Calculated properties

Calculations on a nanosheet of USbAsO6 (+2% in-plane biaxial strain) with HSE06 yield a theoretical band gap of 3.7 eV.
With SevenNet-l3i5 (machine-learned potential), we obtain for Gd4PtHg2Ga (space group Pmmm, No. 47) (ε_[010] = -0.75%, uniaxial) a lowest optical phonon at the zone centre (negative if imaginary) of 13.43 cm⁻¹.
With r2SCAN, we obtain for Cr4Mo3 (space group C2/m, No. 12) (+2.25% equibiaxial strain in (001)) (remark: doubtful: two programs disagree under PBEsol) an extinction coefficient at 589 nm of 4.418 and an extinction coefficient at 193 nm of 2.832.
With LDA, we obtain for B2 TiIr a density of states within about 0.2 eV of the Fermi level of 1.540 states/eV per atom and a mean Fermi velocity of 3.463 10⁵ m/s.
Calculations on C4H6N4O3S2 (space group P-1, No. 2) with HISS yield a mean electron effective mass of 2.68 electron masses.
Calculations on lithium triniobate (space group P21/c, No. 14) with PBEsol yield a static dielectric constant of 36. In experiments on it, the static permittivity is 34 (ceramic, at microwave frequency).
With PET-OMat-S (machine-learned potential), we obtain for Ga4AlB3As8 (space group Pmm2, No. 25) a shear modulus (Hill average) of 50.01 GPa, a Young's modulus (Hill average) of 123.8 GPa, a Poisson's ratio (Hill average) of 0.238, a Vickers hardness (empirical estimate) of 7.552 GPa, a longitudinal speed of sound in a polycrystal of 5.436 km/s and a transverse speed of sound in a polycrystal of 3.188 km/s.
Calculations on cubic K2TeCl6 (space group Fm-3m) with PET-OMAD-S (machine-learned potential) yield a volume of 29 Å³ per atom. Experiment gives it a volume of 28.96 Å³/atom (diffraction).
Calculations on MnIrCoPb (space group F-43m, No. 216) (lattice parameters set to MnIrCoGe values) with HSE12s yield a density of states within about 0.2 eV of the Fermi level of 0.289 states/eV per atom, a spin polarisation near the Fermi level of 1.48 % and a largest spin moment on one atom of 4.116 μB.
With HSE06, we obtain for Cu2CaGeS2Te2 (space group P1) a theoretical smallest direct gap of 1.841 eV.
With PBEsol, we obtain for Pt2MoTeSe5 (space group Cm, No. 8) a density of 8.800 g/cm³, a mean distance to the nearest neighbour of 2.481 Å, a lattice constant a of 6.179 Å, a lattice constant b of 11.22 Å, a lattice constant c of 5.502 Å and a β of the conventional cell of 93.43 °.
With r2SCAN, we obtain for In2Al2NAs3 (space group P3m1) a volume of 22 Å³ per atom.
With r2SCAN+D3(BJ)-ATM, we obtain for carbon dioxide (space group P42/mnm, No. 136) a theoretical band gap of 7.3 eV.
With TM, we obtain for ScAg5 (space group C2/m, No. 12) a density of states within about 0.2 eV of the Fermi level of 0.474 states/eV per atom.
With PBEsol, we obtain for Al3AsSb2 (space group Cm, No. 8) (lattice parameters set to Ga3AsSb2 values) a density of states within about 0.2 eV of the Fermi level of 0.387 states/eV per atom.
With SevenNet-0 (machine-learned potential), we obtain for CsNa2As (space group R3m, No. 160) an elastic constant C44 of 5.22 GPa, a Poisson's ratio (Hill average) of 0.234, a longitudinal speed of sound in a polycrystal of 2.791 km/s, a transverse speed of sound in a polycrystal of 1.643 km/s and an elastic Debye temperature of 161.1 K.
Calculations on TaNbN2 (space group Imm2, No. 44) (-2% equibiaxial strain in (001)) with PBEsol yield an energy relative to the unstrained cell of 24.01 meV/atom and a mean in-plane stress, positive in tension of -18.39 GPa.
Calculations on Mn5In2Al (space group I4/mmm, No. 139) with MACE-MPA-0 (machine-learned potential) (remark: doubtful: it relaxed to a cell whose proportions differ from the given one's by over 8%) yield a bulk modulus of 103 GPa.
With LDA, we obtain for Li2InGaSe4 (space group I-42m) a volume of 22 Å³ per atom.
With HSE06+D3, we obtain for AlNbF8 (space group Amm2, No. 38) a density of 3.216 g/cm³, a mean distance to the nearest neighbour of 1.755 Å and a lattice constant a of 5.715 Å.
With r2SCAN, we obtain for Mg4ScAg5 (space group P4/mmm, No. 123) a reflectance at 589 nm of 66.83 %, a refractive index at 589 nm of 1.750, an extinction coefficient at 589 nm of 3.679, a refractive index at 193 nm of 0.854 and an extinction coefficient at 193 nm of 1.556.
Calculations on Sc3Y2Ga2N7 (space group R3m) with HSE06 yield a theoretical band gap of 1.4 eV.
With rigid-ion Morse (force field), we obtain for K2NiF4-type C2S (space group I4/mmm, No. 139) an elastic constant C44 of 80.45 GPa, a Poisson's ratio (Hill average) of 0.305, a longitudinal speed of sound in a polycrystal of 8.693 km/s, a transverse speed of sound in a polycrystal of 4.605 km/s and an elastic Debye temperature of 689.0 K.
Calculations on Al6Si5 (space group R-3c) with TPSS yield a volume of 19 Å³ per atom.
Calculations on Sc4Mn4PbSi3 (space group I4mm) (no spin) with rMS-RPBEl yield a density of states within about 0.4 eV of the Fermi level of 0.803 states/eV per atom.
Calculations on SiN2 (space group Pa-3, No. 205) (+2.4% (001) biaxial strain, out-of-plane dimension fixed) with mBJ yield a mean electron effective mass of 0.60 electron masses.
Calculations on LaFeSi3 (space group I4mm, No. 107) (ε_[110] = -4.5%, uniaxial) with MS-PBEl yield a density of states within about 0.2 eV of the Fermi level of 0.441 states/eV per atom, an energy relative to the unstrained cell of 21.58 meV/atom and a uniaxial stress, positive in tension of -9.413 GPa.
Calculations on Pb2ScBiSn2O9 (space group Cmmm, No. 65) with HSE06 (remark: doubtful: it includes the strain energy of another functional's geometry) yield a formation energy of -1.7 eV per atom.
Calculations on In4GaN2As3 (space group Cm, No. 8) with r2SCAN yield a mean distance from the N site to its 4 nearest neighbours of 2.192 Å.
Calculations on Cd2CoHgTe4 (space group Pmm2, No. 25) with HSE06 yield a net magnetic moment of 0.0 μB per atom.
With LDA, we obtain for Pt3PdCo4 (space group P4mm, No. 99) (ferromagnetic configuration) a density of states within about 0.2 eV of the Fermi level of 1.014 states/eV per atom, a spin polarisation near the Fermi level of -46.88 % and a largest spin moment on one atom of 1.819 μB.
With PBEsol, we obtain for TaNbRu4 (space group P-3m1, No. 164) a lowest optical phonon at the zone centre (negative if imaginary) of -112.9 cm⁻¹.